First-principles data

Within PBE, orthorhombic TbWFe11 (Imm2) is found to have a cell volume per atom of 13.0 A^3/atom.
Within PET-OMat-S (machine-learned potential), tetragonal ordered Sc0.5Ga0.5N (P4/mmm) is found to have a cell volume per atom of 10.8 A^3/atom.
Within PBE, tetragonal ordered Ba0.5Sr0.5TiO3 (P4mm) is found to have a cell volume per atom of 12.8 A^3/atom.
Within PBE, Ga2Al2N3As (Cm) (-0.75% uniaxial strain along [001]) is found to have a cell volume per atom of 13.8 A^3/atom.
orthorhombic YNiC2 (Amm2) was studied in PBEsol, where its cell volume per atom equals 11.8 A^3/atom.
anti-K2NiF4-type Ca4Bi2O (-1.5% [001] uniaxial strain) was studied in PBE+D3(BJ), where its cell volume per atom equals 26.0 A^3/atom.
In experiments on unstrained Mn3PtN (Pm-3m), the volume is 12.53 Å³/atom (diffraction). Within PET-OMat-S (machine-learned potential), rhombohedral Mn3PtN (R-3m) (biaxially strained by +2% in the (10-10) plane) is found to have a cell volume per atom of 12.9 A^3/atom.
Within PBE, monoclinic InBAsSb (Pm) is found to have a cell volume per atom of 23.4 A^3/atom.
LaGdV2O6 (P4/mmm) (at 4 GPa) was studied in PBE (remark: not the ground state), where its cell volume per atom equals 11.3 A^3/atom.
In experiments on NbN (Fm-3m), the volume is 10.57 Å³/atom (diffraction). Within PBEsol, tetragonal NbN (I4_1md) is found to have a cell volume per atom of 10.7 A^3/atom.
monoclinic Li2HfO3 (C2/m) was studied in LDA, where its cell volume per atom equals 9.6 A^3/atom.
GaAl2N3 (I-4m2) was studied in revPBE, where its cell volume per atom equals 11.3 A^3/atom.
trigonal ordered Mg0.5Zn0.5S0.5Se0.5 (P3m1) was studied in MACE-MPA-0 (machine-learned potential), where its cell volume per atom equals 23.6 A^3/atom.
Within LDA, rhombohedral ordered AlP0.5As0.5 (R3m) (biaxially strained by -0.5% in the (0001) plane) is found to have a cell volume per atom of 21.0 A^3/atom.
Sr2TiMnO6 (P4/mmm) (-1.6% biaxial strain in the (001) plane) was studied in PBEsol (remark: not the ground state), where its cell volume per atom equals 11.1 A^3/atom.
Within Stillinger-Weber (force field), triclinic ordered ZnS0.25Se0.75 (P1) (42% unlike-species pairs, Cm ordering) is found to have a cell volume per atom of 22.1 A^3/atom.
Nb3AsP2 (C2) (-0.8% biaxial strain in the (001) plane) was studied in PBEsol, where its cell volume per atom equals 15.9 A^3/atom.
Experiment gives GeO2 (P3221) a volume of 13.54 Å³/atom (298 K, diffraction). Within PBEsol, hexagonal GeO2 is found to have a cell volume per atom of 13.6 A^3/atom.
BiRuTi2O6 (R3) was studied in PBE, where its cell volume per atom equals 11.8 A^3/atom.
Within PET-OMAD-S (machine-learned potential), trigonal ordered Cd0.5Zn0.5S (P3m1) is found to have a cell volume per atom of 21.9 A^3/atom.
orthorhombic ScSbTe3 (Immm) was studied in PBE, where its cell volume per atom equals 31.2 A^3/atom.
KMnPtF5 (Imma) was studied in PBE+U, where its cell volume per atom equals 16.6 A^3/atom.
Within r2SCAN, triclinic ordered In0.25Ga0.25Al0.5Sb (P1) (46% unlike-species pairs, Cm ordering) is found to have a cell volume per atom of 30.7 A^3/atom.
tetragonal MoRuN (I-4m2) (pressurized to 4 GPa) was studied in PET-OMat-S (machine-learned potential), where its cell volume per atom equals 11.7 A^3/atom.